With HSE06 hybrid DFT, we obtain for Ba3SiO in Imma a formation energy of -1.3 eV/atom.
With HSE06+D3(BJ), we obtain for monoclinic NbHf2Se6 in C2/m a computed bandgap energy of 0.0 eV.
Calculations on tetragonal Ag4SO5 in I4/m with r2SCAN meta-GGA yield a mass density of 7.649 g/cm3, a mean NN distance of 1.915 angstrom, an a of 8.290 angstrom, a unit cell dimension c of 3.433 angstrom and an average distance from the S site to its 6 nearest neighbors of 1.678 angstrom.
In experiments on TiCaO3 (perovskite, Pnma), the refractive index is 2.34 (at 589 nm). With TASK, we obtain for tetragonal TiCaO3 in P4/mbm a threshold energy for strong absorption (10 per micrometer) of 3.555 eV, a reflectivity R(λ = 589 nm) of 15.81 %, a n(589 nm) of 2.320, an absorption index k at 589 nm of 0.000, a n(193 nm) of 1.856 and an absorption index k at 193 nm of 1.091.
Calculations on Fe5PdNi6 in Cmmm with PBEsol+DMFT yield a largest local d moment surviving at long times in the paramagnet of 2.398 μ_B and a maximum instantaneous local moment of a d shell of 2.673 μ_B.
Calculations on Sr4In2C in I41/amd with DFT (PBEsol) yield a formation energy of 0.0 eV/atom.
With M06-SX, we obtain for rhombohedral Hg3MgS4 in R3m (+1.6% equibiaxial strain in (0001)) a computed smallest valence-to-conduction band gap at the same k-point of 1.055 eV.
Calculations on Hf2FeIr in P4/mmm with MACE-MPA-0 (machine-learned potential) yield a lowest optical-branch frequency at the BZ center (negative for an imaginary mode) of 76.20 cm⁻¹.
With BEEF-vdW, we obtain for tetragonal Ga2ZnIr2Co2Mn in P4mm a cell volume per atom of 13 Å^3/atom.
With HSE06 hybrid DFT, we obtain for B20 CrGe in P213 (remark: doubtful: the cells may be in different spin or electronic states, so their differences needn't come from the stated change) a density of states within about 0.2 eV of the Fermi energy of 0.555 states/eV per atom, a spin polarization ratio near the Fermi energy of -32.07 % and a maximum atom-resolved spin moment of 3.570 μ_B.
As measured, unstrained Cr3Se4 (C2/m) has an ordered moment of 4 μB (for Cr, 4.2 K, Cr I site). Calculations on Cr3Se4 in P-1 (+3% biaxial strain in the (001) plane) with TM yield a density of states within about 0.4 eV of the Fermi energy of 0.443 states/eV per atom and a maximum atom-resolved spin moment of 3.027 μ_B.
With MACE-MPA-0 (machine-learned potential), we obtain for orthorhombic In3Cd7O2 in Cmmm a formation energy of -0.2 eV/atom.
With BEEF-vdW, we obtain for cubic Ir3Fe in Pm-3m (+0.75% equibiaxial strain in (111)) a density of states within about 0.4 eV of the Fermi energy of 1.088 states/eV per atom and a maximum atom-resolved spin moment of 2.537 μ_B.
With HSE06 hybrid DFT, we obtain for orthorhombic BiCu2YO2Se2 in Cmm2 a computed bandgap energy of 2.0 eV.
Calculations on trigonal Ga2In2P3As in P3m1 with r2SCAN+D3(BJ) yield a computed bandgap energy of 0.6 eV.
Calculations on Mg2PtAl in P63/mmc with PET-OMat-S (machine-learned potential) yield a cell volume per atom of 18 Å^3/atom.
Calculations on tetragonal HfZnCdSe4 in I-4 with HSE06 hybrid DFT yield a mass density of 5.595 g/cm3, a mean NN distance of 2.510 angstrom, an a of 5.914 angstrom, a unit cell dimension c of 11.41 angstrom and an average distance from the Hf site to its 4 nearest neighbors of 2.515 angstrom.
With PET-OMat-S (machine-learned potential), we obtain for tetragonal MoTi4 in I4/m (+0.5% [100] uniaxial strain) a cell volume per atom of 17 Å^3/atom.
With r2SCAN meta-GGA, we obtain for tetragonal PdNiCo10Mn8 in I4/mmm (at 5 GPa) a density of states within about 0.4 eV of the Fermi energy of 0.836 states/eV per atom, a spin polarization ratio near the Fermi energy of 29.73 % and a maximum atom-resolved spin moment of 2.977 μ_B.
Experiment gives unstrained CrRbS2O8 (P-3) a saturation moment per atom of 0.25 μB (powder, 1.8 K, magnetisation against field). With HSE06 hybrid DFT, we obtain for trigonal CrRbS2O8 in P-3 (cell parameters taken from KCrS2O8) a net spin moment of 0.2 μB/atom.
With rev-vdW-DF2, we obtain for tetragonal SNF in P-421c a median photon energy of the optical transitions of 7.740 eV.
With r2SCAN meta-GGA, we obtain for orthorhombic Pb5Ge2Sn3 in Imm2 (-1% equibiaxial strain in (010)) a computed bandgap energy of 0.0 eV.
Experiment gives GeS2 (I-42d) a volume of 22.88 Å³/atom (diffraction). With r2SCAN+D3(BJ), we obtain for 1T-GeS2 in P-3m1 a cell volume per atom of 20 Å^3/atom.
Calculations on orthorhombic Al2GaScN4 in Cmmm (at 6 GPa) with HSE06 hybrid DFT yield a computed bandgap energy of 3.5 eV.
With rVV10, we obtain for triclinic C18H15ClF3NO in P1 (remark: doubtful: the cell isn't fully relaxed) a harmonic average of the effective mass of holes over crystal directions of 4.879 m_e, a VRH shear modulus G of 5.25 GPa, a VRH-averaged elastic modulus E of 13.94 GPa and a Poisson's ratio (Voigt–Reuss–Hill average) of 0.329.
With MVS, we obtain for Ir2Co3 in I4/mmm a net spin moment of 1.2 μB/atom.
Calculations on tetragonal Zr2Ba2N5 in P4/mmm (cell parameters taken from Ba2Zr2O5) with r2SCAN meta-GGA yield a K_0 of 141 GPa.
With GW (G₀W₀@r2SCAN), we obtain for orthorhombic K2S3 in Cmc21 (uniaxial ε_[100] = +2.4%, ε_⊥ = 0) a computed smallest valence-to-conduction band gap at the same k-point of 3.297 eV.
Calculations on PdNi6Au3Sn2 in P-3m1 with PBEsol+DMFT yield a largest local d moment surviving at long times in the paramagnet of 0.262 μ_B, a maximum instantaneous local moment of a d shell of 1.014 μ_B and a m*/m_band of 1.637.
Calculations on rhombohedral CaGeH6 in R-3 with HSE06 hybrid DFT yield a computed bandgap energy of 1.2 eV.
With r2SCAN meta-GGA, we obtain for Fe6BSi2 in P-62m (-1.5% biaxial strain in the (0001) plane) a (0001) out-of-plane strain of 1.781 %.
Calculations on monoclinic Y4Si5Ge in C2/m (-0.5% [001] uniaxial strain) with BEEF-vdW yield a density of states within about 0.2 eV of the Fermi energy of 0.278 states/eV per atom.